Simulation summary

SnWSSe3 (P3m1); SCAN; density of states within about 0.2 eV of the Fermi energy 0.104 states/eV per atom
MgYCu2Si2 (P-3m1); DFT (r2SCAN); phonon-limited in-plane resistivity ρ_ab at 300 K 22.68 uOhm cm; 300 K lattice-scattering resistivity along c 22.38 uOhm cm; EPC constant λ 0.460; average distance an electron travels between collisions at 300 K 7.291 nm
Zr2HfC (Cmmm); MVS; theoretical band gap 0.00 eV
ZnAgSc2Ba (I4mm); hybrid DFT (HSE06) (remark: without LO-TO splitting); top zone-centre optical mode 175 cm-1
Sn2Sr (P-3m1); vdW-DF2; B_0 30 GPa
AlInLi2SeS3 (P1); DFT (r2SCAN) (remark: without LO-TO splitting); top zone-centre optical mode 430 cm-1
Al4PAs3 (R3m); mBJ; theoretical direct gap E_g,dir 2.827 eV
Al2GaN3 (P63mc), -0.5% biaxial strain in the (0001) plane; PET-OMat-S (machine-learned potential); average volume per atom 10.9 Å³/atom
InPd3Sr2 (R-3m); MS-B86bl; formation energy per atom -0.61 eV per atom
HgSnCs2Cl6 (R-3), on the lattice of Cs2SnHgBr6; DFT (r2SCAN); theoretical direct gap E_g,dir 1.682 eV
In2SrSe4 (I422); PET-OMat-S (machine-learned potential); G_H 14.60 GPa; VRH-averaged elastic modulus E 36.95 GPa; C11 38.28 GPa; C12 18.35 GPa; C13 13.74 GPa; C33 75.15 GPa
Sn2Ni (Fm-3m); SevenNet-0 (machine-learned potential); G_H 18.50 GPa; VRH-averaged elastic modulus E 51.41 GPa; C11 113.4 GPa; C12 59.31 GPa; C44 14.29 GPa; ν_VRH 0.389
Pb4MgTe2S2Se (C2/m); hybrid DFT (HSE06); highest phonon frequency at q = 0 for the cell used in the calculation 237.1 cm-1
Ca2CrSbO6 (C2/m); hybrid DFT (HSE06); theoretical band gap 3.51 eV
CuAl7 (Fm-3m); hybrid DFT (HSE06); theoretical band gap 0.00 eV
PbSrBa2Se4 (P2/m), +0.75% biaxial strain in the (001) plane; DFT (PBEsol); total (electronic + ionic) dielectric constant 20.6
Sn4CdS2Se3 (R3m); PET-OMAD-S (machine-learned potential); formation energy per atom -0.29 eV per atom
orthorhombic tantalum(V) nitride, +1.5% biaxial strain in the (010) plane; DFT (PBEsol); average volume per atom 12.9 Å³/atom; vs observed: unstrained Ta3N5 (Cmcm): volume = 12.82 Å³/atom (diffraction)
Sr2V2O7 (strontium pyrovanadate) (C2/m); DFT (r2SCAN) (remark: without LO-TO splitting); top zone-centre optical mode 921 cm-1
Hg3PbS2Te2 (Amm2); DFT (PBEsol); average volume per atom 30.1 Å³/atom
NiGe2 (nickel digermanide) (Pnnm); r2SCAN+rVV10; theoretical band gap 0.00 eV
ZnCuAuTi (F-43m); DFT (r2SCAN); density of states within about 0.2 eV of the Fermi energy 0.439 states/eV per atom; average Fermi velocity 4.155 10⁵ m/s; Drude ħω_p (rms average over x, y and z) 3.724 eV; orientation-averaged ρλ product 15.93 10⁻¹⁶ Ω m²
Al2RuGa3 (R-3m); DFT (r2SCAN); density of states within about 0.2 eV of the Fermi energy 0.443 states/eV per atom; Drude ħω_p (rms average over x, y and z) 5.251 eV; in-plane Drude plasma frequency 5.848 eV; intraband plasma frequency ω_p (E ∥ c) 3.783 eV; orientation-averaged ρλ product 11.39 10⁻¹⁶ Ω m²; ρλ perpendicular to the c-axis 9.402 10⁻¹⁶ Ω m²
ScIn2YN4 (Pm), on the lattice of YIn2GaN4; PET-OMAD-S (machine-learned potential); lowest q = 0 optical phonon frequency ν_opt (minus sign if imaginary) 77.09 cm-1
Ca2CdSO6 (R-3); SCAN+rVV10; average volume per atom 11.1 Å³/atom
In4AuNi (P4/mmm); hybrid DFT (HSE06); density of states within about 0.2 eV of the Fermi energy 0.290 states/eV per atom
V4Cr (R-3m), +1.5% shear strain between [11-20] and [0001]; MACE-MPA-0 (machine-learned potential); lowest q = 0 optical phonon frequency ν_opt (minus sign if imaginary) 212.8 cm-1
Sn2SeTe (P4/nmm); r2SCAN+SOC (remark: doubtful: so small a gap may close between the k-points); theoretical band gap 0.04 eV
Ca2SiF8 (C2/m); HSE06+BSE; refractive index at 589 nm including excitonic effects 1.516
AlMoTi2C2 (P3m1); DFT (PBEsol) (remark: without LO-TO splitting); top zone-centre optical mode 686 cm-1
AgScSe2 (P-3m1); DFT (PBEsol) (remark: without LO-TO splitting); top zone-centre optical mode 260 cm-1
RuMn4Ta (F-43m), -1% biaxial strain in the (111) plane; HISS; density of states within about 0.2 eV of the Fermi energy 0.456 states/eV per atom; strain energy per atom 4.015 meV atom⁻¹; mean in-plane stress (negative in compression) -5.439 GPa